crystal & space group & measured & method & remark & volume [Å3/atom] \\
\hline
V6RhGa & Pm-3 & - & rSCAN & - & 13 \\
VGaRu₂ & P4/mmm, tetragonal & - & MACE-MPA-0 (machine-learned potential) & - & 14 \\
chalcopyrite AgTlSe2 & I-42d & AgTlSe2 (P-31m): volume 28.01 Å³/atom (diffraction) & HSE06 & - & 29 \\
LaIrIn2 & Cmcm & - & PBEsol & - & 23 \\
In₂Au₂Pd & P3̄m1, trigonal & - & mBEEF & - & 20 \\
ZrIrCuIn & F4̄3m, cubic & - & optB86b-vdW & - & 17 \\
Sr₂CdO₃ & Immm, orthorhombic & - & r²SCAN & - & 16 \\
Hf3TiCN3 & I4mm & - & PBEsol & - & 11 \\
MoGe2 & Fddd & MoGe2 (Pnma): volume 15.65 Å³/atom (diffraction) & vdW-DF2 & doubtful: it relaxed to a cell whose proportions differ from the given one's by over 8% & 18 \\
HfIrCuAl & F4̄3m, cubic & - & MS0 & - & 15 \\
GaAl₃AsP₂Sb & Cm, monoclinic & - & GFN1-xTB (tight binding) & - & 23 \\
W₃P₂N & R32, rhombohedral & - & r²SCAN & - & 13 \\
AlTe & P-3m1 & - & LDA & - & 30 \\
TiNb₂B₆ & R3̄m, rhombohedral & - & HSE06 & - & 9 \\
Ca3Mg4Ag2La3 & Imm2 & - & PBEsol & - & 28 \\
Sr₄MnCuO₆ & C2/m, monoclinic & - & r2SCAN+rVV10 & - & 14 \\